Simulation summary

Ti3MoB4 [Pm] by r²SCAN => bulk modulus B$_{0}$ 244 GPa
Li$_{6}$CuGa$_{2}$ [R-3m], (11-23) surface plane by r²SCAN => E$_{surf}$ 0.69 J/m²
ordered CuGa$_{0.5}$Al$_{0.5}$S$_{2}$ [I-4], (110) surface plane by r²SCAN => E$_{surf}$ 0.59 J/m²
ScCu$_{4}$In [F-43m] by r²SCAN => net magnetic moment μ 0.00 μB/atom
Ba2Nb5O9 [P4/mmm] by r²SCAN => mass per unit volume 6.85 g cm⁻³, decomposition energy (negative if stable) -11 meV atom⁻¹, E$_{coh}$ 6.66 eV per atom, total DOS at the Fermi energy 0.14 per eV per atom
SrAl$_{2}$Se$_{4}$ [Fddd] by r²SCAN => calculated band gap 3.57 eV
SrAl$_{2}$O$_{4}$ [C2] by DD-RSH-CAM with spin-orbit coupling => calculated band gap 8.25 eV; vs expt.: SrAl2O4 (P21): band gap 6.5 eV
Ba$_{8}$Y$_{4}$CuW$_{3}$O$_{24}$ [I4/mmm] by r2SCAN+U+rVV10 => formation energy from the elements -3.11 eV per atom